First-principles data

rocksalt lead selenide | GGA-PBE | polycrystalline shear modulus in the Voigt-Reuss-Hill approximation: 27.33 GPa | Hill Young's modulus E_H: 68.66 GPa | elastic constant C11: 116.0 GPa | elastic constant C12: 12.44 GPa | elastic constant C44: 17.30 GPa; vs observed: shear modulus 25.3 GPa (300 K, ultrasonic pulse-echo), Young's modulus 65.2 GPa (rock salt, ultrasonic sound velocity), C11 123.7 GPa (300 K), C12 19.3 GPa (300 K), C44 15.9 GPa (rock salt, 298 K)
cubic calcium titanate [Pm-3m] | GGA-PBEsol | polycrystalline shear modulus in the Voigt-Reuss-Hill approximation: 110.8 GPa | Hill Young's modulus E_H: 278.1 GPa | elastic constant C11: 366.3 GPa | elastic constant C12: 100.8 GPa | elastic constant C44: 98.18 GPa; vs observed: CaTiO3 (Pnma): shear modulus 106 GPa (ultrasonic interferometry)
Ba2TiSnO6 [P4/mmm] | GGA-PBE | polycrystalline shear modulus in the Voigt-Reuss-Hill approximation: 95.70 GPa | Hill Young's modulus E_H: 236.2 GPa | elastic constant C11: 262.4 GPa | elastic constant C12: 89.13 GPa | elastic constant C13: 90.36 GPa
RbO3Cl [R3m] | DFT-LDA | polycrystalline shear modulus in the Voigt-Reuss-Hill approximation: 15.97 GPa | Hill Young's modulus E_H: 40.21 GPa | elastic constant C11: 57.20 GPa | elastic constant C12: 17.95 GPa | elastic constant C13: 19.20 GPa
alpha-germanium telluride [R3m] | optB88-vdW | polycrystalline shear modulus in the Voigt-Reuss-Hill approximation: 23.13 GPa | Hill Young's modulus E_H: 56.69 GPa | elastic constant C11: 85.37 GPa | elastic constant C12: 19.64 GPa | elastic constant C13: 20.71 GPa; vs observed: shear modulus 20 GPa (resonant ultrasound spectroscopy at room temperature), Young's modulus 50.9 GPa (resonant ultrasound spectroscopy at room temperature)
rock-salt InN [Fm-3m] | r2SCAN meta-GGA | polycrystalline shear modulus in the Voigt-Reuss-Hill approximation: 106.4 GPa | Hill Young's modulus E_H: 268.0 GPa | elastic constant C11: 289.3 GPa | elastic constant C12: 134.0 GPa | elastic constant C44: 131.3 GPa
InAlAsBi [Pmm2] | PET-MAD-S 1.6 (machine-learned potential) | polycrystalline shear modulus in the Voigt-Reuss-Hill approximation: 25.04 GPa | Hill Young's modulus E_H: 64.40 GPa | ν_H: 0.286 | longitudinal sound speed in the polycrystalline material: 3.766 km/s | aggregate shear-wave velocity V_S: 2.063 km/s | Debye temperature from elastic constants: 220.3 K
Ni2PtPd [P4/mmm] | MACE-MPA-0 (machine-learned potential) | polycrystalline shear modulus in the Voigt-Reuss-Hill approximation: 80.38 GPa | Hill Young's modulus E_H: 212.6 GPa | elastic constant C11: 305.2 GPa | elastic constant C12: 120.5 GPa | elastic constant C13: 171.7 GPa | elastic constant C33: 258.1 GPa
Y2Re4SnGeC2 [Amm2] | PET-OMat-S (machine-learned potential) | polycrystalline shear modulus in the Voigt-Reuss-Hill approximation: 52.96 GPa | Hill Young's modulus E_H: 144.4 GPa
SnGeSi4 [C222_1] | PET-MAD-S 1.6 (machine-learned potential) | polycrystalline shear modulus in the Voigt-Reuss-Hill approximation: 44.74 GPa | Hill Young's modulus E_H: 111.9 GPa | highest Γ-point phonon frequency of the simulation cell: 460.9 cm⁻¹ | energy per atom referenced to the Imm2 atomic arrangement: -6.527 meV per atom | ν_H: 0.250 | Vickers hardness H_V from an empirical formula: 6.755 GPa
ordered Ga0.75In0.25Sb [P3m1] | PET-MAD-S 1.6+D3(BJ) (machine-learned potential) | polycrystalline shear modulus in the Voigt-Reuss-Hill approximation: 27.10 GPa | Hill Young's modulus E_H: 68.50 GPa | elastic constant C11: 87.19 GPa | elastic constant C12: 31.89 GPa | elastic constant C13: 23.27 GPa | elastic constant C33: 104.4 GPa
Ni2SiAl [P4/mmm] | MACE-MPA-0 (machine-learned potential) | polycrystalline shear modulus in the Voigt-Reuss-Hill approximation: 44.10 GPa | Hill Young's modulus E_H: 122.4 GPa | elastic constant C11: 285.8 GPa | elastic constant C12: 90.68 GPa | elastic constant C13: 174.4 GPa | elastic constant C33: 185.4 GPa
hafnium oxide (HfO2) [P4_2/nmc] | GGA-PBEsol (remark: doubtful) | polycrystalline shear modulus in the Voigt-Reuss-Hill approximation: 77.94 GPa | Hill Young's modulus E_H: 207.8 GPa | ν_H: 0.333; vs observed: HfO2 (P21/c): shear modulus 109.2 GPa (powder, sonic resonance at room temperature); HfO2 (monoclinic, P21/c): Young's modulus 246 GPa (ceramic, 298 K); HfO2 (phase not stated): Poisson's ratio 0.2
PtCo2NiSi4 [Pm] | PET-OMat-S (machine-learned potential) | polycrystalline shear modulus in the Voigt-Reuss-Hill approximation: 80.05 GPa | Hill Young's modulus E_H: 209.0 GPa
Bh CoPt [P-6m2] | MACE-MPA-0 (machine-learned potential) | polycrystalline shear modulus in the Voigt-Reuss-Hill approximation: 93.84 GPa | Hill Young's modulus E_H: 248.0 GPa | elastic constant C11: 390.4 GPa | elastic constant C12: 191.2 GPa | elastic constant C13: 142.4 GPa | elastic constant C33: 357.2 GPa; vs observed: CoPt (phase not stated): Young's modulus 196.13 GPa (tempered after quenching, partly ordered)
Pt2CoNi [P2/m] | EAM (force field) | polycrystalline shear modulus in the Voigt-Reuss-Hill approximation: 62.41 GPa | Hill Young's modulus E_H: 171.2 GPa | ν_H: 0.371 | longitudinal sound speed in the polycrystalline material: 4.303 km/s | aggregate shear-wave velocity V_S: 1.946 km/s | Debye temperature from elastic constants: 279.3 K
MoSiC2 [R3m] | MACE-MPA-0 (machine-learned potential) | polycrystalline shear modulus in the Voigt-Reuss-Hill approximation: 83.41 GPa | Hill Young's modulus E_H: 214.1 GPa | elastic constant C11: 290.9 GPa | elastic constant C12: 76.90 GPa | elastic constant C13: 113.2 GPa | elastic constant C33: 296.9 GPa
CoCu2Ag [P2/m] | EAM (force field) | polycrystalline shear modulus in the Voigt-Reuss-Hill approximation: 31.23 GPa | Hill Young's modulus E_H: 86.53 GPa | ν_H: 0.386 | longitudinal sound speed in the polycrystalline material: 4.278 km/s | aggregate shear-wave velocity V_S: 1.846 km/s | Debye temperature from elastic constants: 262.0 K
CdMnTi2O6 [R3] | SevenNet-0 (machine-learned potential) | polycrystalline shear modulus in the Voigt-Reuss-Hill approximation: 45.87 GPa | Hill Young's modulus E_H: 124.7 GPa | elastic constant C11: 253.7 GPa | elastic constant C12: 136.8 GPa | elastic constant C13: 95.47 GPa | elastic constant C33: 192.6 GPa
cubic indium arsenide [F-43m] | GGA-PBE | polycrystalline shear modulus in the Voigt-Reuss-Hill approximation: 25.24 GPa | Hill Young's modulus E_H: 64.51 GPa | elastic constant C11: 70.44 GPa | elastic constant C12: 37.33 GPa | elastic constant C44: 33.49 GPa | ν_H: 0.278; vs observed: shear modulus 29.5 GPa (isotropic average of measured elastic constants), Young's modulus 74 GPa, C11 83.29 GPa (zincblende, 298 K, n-type, ultrasound), C12 45.26 GPa (single crystal, 293 K), C44 39.59 GPa, Poisson's ratio 0.282 (isotropic average of measured elastic constants)
Mg2CdPb [Pmm2] | MACE-MPA-0 (machine-learned potential) | polycrystalline shear modulus in the Voigt-Reuss-Hill approximation: 7.76 GPa | Hill Young's modulus E_H: 21.71 GPa | ν_H: 0.399 | longitudinal sound speed in the polycrystalline material: 2.709 km/s | aggregate shear-wave velocity V_S: 1.112 km/s | Debye temperature from elastic constants: 129.3 K
In4AlPAs4 [I4mm] | PET-OMAD-S (machine-learned potential) | polycrystalline shear modulus in the Voigt-Reuss-Hill approximation: 28.61 GPa | Hill Young's modulus E_H: 74.97 GPa | elastic constant C11: 107.8 GPa | elastic constant C12: 74.48 GPa | elastic constant C13: 29.53 GPa | elastic constant C33: 115.4 GPa
ordered HgS0.25Se0.75 [Cm] | Stillinger-Weber (force field) | polycrystalline shear modulus in the Voigt-Reuss-Hill approximation: 20.00 GPa | Hill Young's modulus E_H: 53.56 GPa
Sn4SSeTe2 [Pm] | PET-OMAD-S (machine-learned potential) | polycrystalline shear modulus in the Voigt-Reuss-Hill approximation: 21.09 GPa | Hill Young's modulus E_H: 51.93 GPa | ν_H: 0.231 | longitudinal sound speed in the polycrystalline material: 3.106 km/s | aggregate shear-wave velocity V_S: 1.837 km/s | Debye temperature from elastic constants: 199.7 K
Rb4CoAuC4 [P-3m1] | MACE-MPA-0 (machine-learned potential) | polycrystalline shear modulus in the Voigt-Reuss-Hill approximation: 14.56 GPa | Hill Young's modulus E_H: 37.52 GPa | elastic constant C11: 31.18 GPa | elastic constant C12: 14.21 GPa | elastic constant C13: 5.29 GPa | elastic constant C33: 227.6 GPa
PtAg3Sn4 [P2/m] | PET-OMAD-S (machine-learned potential) | polycrystalline shear modulus in the Voigt-Reuss-Hill approximation: 20.94 GPa | Hill Young's modulus E_H: 57.70 GPa | ν_H: 0.378 | longitudinal sound speed in the polycrystalline material: 3.357 km/s | aggregate shear-wave velocity V_S: 1.489 km/s | Debye temperature from elastic constants: 179.0 K
YGaN2 [P3m1] | GGA-PBEsol | polycrystalline shear modulus in the Voigt-Reuss-Hill approximation: 37.21 GPa | Hill Young's modulus E_H: 101.8 GPa | elastic constant C11: 187.0 GPa | elastic constant C12: 91.26 GPa | elastic constant C13: 106.1 GPa
ZnNi3O4 [R-3m] | PET-OMat-S (machine-learned potential) | polycrystalline shear modulus in the Voigt-Reuss-Hill approximation: 79.88 GPa | Hill Young's modulus E_H: 210.4 GPa | ν_H: 0.317 | longitudinal sound speed in the polycrystalline material: 6.736 km/s | aggregate shear-wave velocity V_S: 3.487 km/s | Debye temperature from elastic constants: 545.8 K
epsilon-iron monosilicide | MACE-MPA-0 (machine-learned potential) | polycrystalline shear modulus in the Voigt-Reuss-Hill approximation: 127.0 GPa | Hill Young's modulus E_H: 310.2 GPa | elastic constant C11: 360.4 GPa | elastic constant C12: 98.18 GPa | elastic constant C44: 124.3 GPa | ν_H: 0.221; vs observed: shear modulus 116.5 GPa (ultrasonic interferometry with synchrotron X-rays), Young's modulus 312 GPa (polycrystal, 273 K, flexural resonance), C11 316.7 GPa (single crystal, 300 K), C12 113 GPa (single crystal, 300 K), C44 125.2 GPa (single crystal, 300 K)
InP [R-3m] | GGA-PBE | polycrystalline shear modulus in the Voigt-Reuss-Hill approximation: 29.87 GPa | Hill Young's modulus E_H: 75.17 GPa | elastic constant C11: 93.79 GPa | elastic constant C12: 31.28 GPa | elastic constant C13: 22.38 GPa; vs observed: InP (F-43m): shear modulus 34.3 GPa (isotropic average of measured elastic constants), Young's modulus 86 GPa
ZrAl5C6 [C2/m] | MACE-MPA-0 (machine-learned potential) | polycrystalline shear modulus in the Voigt-Reuss-Hill approximation: 50.08 GPa | Hill Young's modulus E_H: 136.3 GPa | ν_H: 0.360 | longitudinal sound speed in the polycrystalline material: 7.681 km/s | aggregate shear-wave velocity V_S: 3.587 km/s | Debye temperature from elastic constants: 547.4 K
zirconium germanate (ZrGeO4) [R-3m] | rigid-ion Morse (force field) | polycrystalline shear modulus in the Voigt-Reuss-Hill approximation: 16.22 GPa | Hill Young's modulus E_H: 46.20 GPa | elastic constant C11: 131.1 GPa | elastic constant C12: 91.30 GPa | elastic constant C13: 82.10 GPa | elastic constant C33: 138.8 GPa